Computed values

DFT-PBEsol run on (10-11)-oriented trigonal Sr6Pt2Au surface (space group #162), 9.5 Å film finished: work function = 2.64 eV
DFT-r2SCAN run on (0001)-oriented rhombohedral Ni3Ge2 surface (space group #166), 12.2 Å film finished: work function = 4.73 eV
DFT-r2SCAN run on Sc3AuGa2 (space group P4/mmm), (110) surface, 7.2 Å film finished: work function = 3.97 eV
r2SCAN+rVV10 run on orthorhombic tungsten ditelluride, 2D slab, 2 layers finished: work function = 4.67 eV; vs measured: WTe2 (Pmn21): work function 4.9 eV ((001) face, laser ARPES)
PBEsol+D3(BJ) run on (11-20)-oriented trigonal InAuSb2 surface (space group #156), 8.6 Å film finished: work function = 4.24 eV
optB88-vdW run on Ta2BSe2, 2D slab finished: work function = 5.26 eV
vdW-DF3-opt1 run on Cu6Zn5Ge (space group P2/m), (001) surface, 19.1 Å film finished: work function = 4.90 eV
HSEsol run on (110)-oriented rock-salt plutonium monotelluride surface, 6.5 Å film (remark: doubtful: this k-mesh is coarse for a metal) finished: work function = 2.98 eV
SG4 run on (100)-oriented monoclinic Ta4MoVC6 surface (space group #12), 9.3 Å film finished: work function = 4.00 eV
r2SCAN+SOC run on (10-11)-oriented rhombohedral Au2AgZn4 surface (space group #166), 3.7 Å film finished: work function = 3.92 eV
DFT-HSE06 run on (010)-oriented orthorhombic RuCo4Ni surface (space group #38), 7.5 Å film (remark: doubtful) finished: work function = 4.22 eV
rMS-RPBEl run on monoclinic Ti2STe3 (space group #6), 2D slab, 1 layer (remark: doubtful) finished: work function = 4.78 eV
DFT (LDA) run on In2Te, (110) film, about 12 Å thick, with Ag for the outermost In (remark: doubtful) finished: work function = 4.59 eV
DFT-PBEsol run on (111)-oriented cubic MgGa3 surface (space group #221), 4.8 Å film finished: work function = 3.95 eV
r2SCAN+SOC run on (10-10)-oriented hexagonal Sc3Rh2PdGa3 surface (space group #189), 6.2 Å film finished: work function = 3.57 eV
DFT-PBEsol run on (110)-oriented tetragonal PdNiCu4 surface (space group #123), 9.4 Å film finished: work function = 4.92 eV
vdW-DF2 run on (110)-oriented cubic CoNiZn2 surface (space group #225), 4.0 Å film finished: work function = 3.79 eV
MVS run on (101)-oriented tetragonal Sc3Au2Cu surface (space group #123), 12.6 Å film finished: work function = 3.37 eV
DFT-PBEsol run on (110)-oriented cubic YScZnIn surface (space group #216), 5.0 Å film finished: work function = 3.54 eV
DFT-PBEsol run on (010)-oriented monoclinic Ba2ZnSn surface (space group #11), 7.2 Å film finished: work function = 2.77 eV
vdW-DF2 run on (010)-oriented orthorhombic VMo2 surface (space group #63), 13.0 Å film finished: work function = 4.74 eV
SG4 run on RhPtPd2Ga2, (110) film, about 7 Å thick (on the ordered crystal's own axes), with Sn for the outermost Ga finished: work function = 4.49 eV
HSEsol run on (100)-oriented orthorhombic Ti5WGe2Si2 surface (space group #65), 3.5 Å film finished: work function = 3.98 eV
HSE12s run on (11-20)-oriented rhombohedral La4InGa3 surface (space group #166), 5.3 Å film (remark: doubtful: the cells may differ in a second way, such as a distortion that only some of them made, so their differences needn't come from the stated change) finished: work function = 2.94 eV